First-principles data

Within AMSET without the carriers' screening of phonons (r2SCAN's bands fitted to HSE06's, with spin-orbit coupling), Tl3ScSi2Te6 [P-31c] (temperature: 600, bands: hse06, carriers: electrons, doping: 19) is found to have an AMSET electron drift mobility at T = 600 K of 37 cm²/Vs, an electron mobility μe at 600 K along the second-highest-mobility axis (AMSET) of 40 cm²/Vs, a relative contribution of polar optical phonons to electron scattering in the pure crystal at 600 K of 99 %, a Fröhlich scattering rate for electrons in the pristine material at 600 K of 134.3 per ps, an electron mobility at n = 10¹⁹ cm⁻³ and 600 K (AMSET) of 33 cm²/Vs and an AMSET n-type conductivity at 600 K for n = 10¹⁹ cm⁻³ of 53 S/cm.
Within r2SCAN+U, Mg3VO4 [P2/c] is found to have a largest atomic magnetic moment of 2.20 Bohr magnetons, a saturation magnetization of 0.00 T and an energy gain of the FM state over the most stable alternative spin configuration of -144 meV per magnetic atom.
LiMgTi2TaC2O3 [R3m] was studied in GGA-PBEsol, where its phonon-limited resistivity along the most conductive direction at 300 K equals 21.89 μΩ·cm, its resistivity anisotropy ρ_max/ρ_min equals 396.77, its electron-phonon resistivity at 77 K in the Ziman approximation equals 2.64 μΩ·cm, its temperature coefficient of the phonon-limited resistivity at 300 K equals 0.448 % per K, its electron momentum relaxation time at 300 K (Drude model) equals 11.3 fs and its plasma frequency (PBEsol) equals 3.63 eV.
Within DD-RSH-CAM with spin-orbit coupling, LaOBr (lanthanum oxide bromide) [P4/nmm] is found to have a calculated band-gap energy of 6.2 eV. When it is measured, the band gap is 5.35 eV (powder, diffuse reflectance).
ThSiO4 [P21/c] (temperature: 600) was studied in r²SCAN, where its κph ∥ c (600 K, BTE, r2SCAN) equals 2.54 W/(m K).
Within HSE06 with independent particles, at long wavelengths, Li2FeRhO4 [P2/m] (wavelength: 193) is found to have a static refractive index (HSE06, independent-particle approximation) of 2.19 and a long-wavelength birefringence in the independent-particle approximation with HSE06 bands of 0.221.
Within r²SCAN, Ba4AlVO8 [Pc] is found to have a bulk modulus B of 67 GPa.
Sc5Zr2TiN8 [I4/mmm] was studied in r²SCAN, where its bulk modulus B equals 237 GPa.